Calculated properties

compound  space group  system  functional  result  measured
V<sub>2</sub>CrIr<sub>9</sub>  P4/mmm  -  r²SCAN  lattice parameter a 3.810 Å; cell parameter along the c axis 11.43 Å; density 18.86 g/cm^3; average distance from each atom to its closest neighbor 2.680 Å  -
Ba<sub>4</sub>RhP  C2/m  biaxial ε<sub>∥</sub> = +1.6%, (001) plane  r²SCAN  lattice parameter a 16.33 Å; unit cell dimension b 4.656 Å; cell parameter along the c axis 7.920 Å; density 3.836 g/cm^3; average distance from each atom to its closest neighbor 3.080 Å; shortest center-to-vertex distance in the P coordination polyhedron 3.135 Å  -
Ca5Au2  C2/c  -  PBEsol  lattice parameter a 16.56 Å; unit cell dimension b 6.785 Å; cell parameter along the c axis 7.703 Å; density 4.602 g/cm^3; average distance from each atom to its closest neighbor 2.990 Å; cell angle beta (conventional cell) 97.74 deg  a = 16.857, b = 6.809, c = 7.746 Å (diffraction, on the paper's own axes)
Pt2Mo-type VNi<sub>2</sub>  Immm  -  r²SCAN  lattice parameter a 2.503 Å; unit cell dimension b 3.531 Å; cell parameter along the c axis 7.537 Å; density 8.394 g/cm^3; average distance from each atom to its closest neighbor 2.494 Å; shortest center-to-vertex distance in the Ni coordination polyhedron 2.491 Å  a = 2.559, b = 3.549, c = 7.641 Å (diffraction, on the paper's own axes)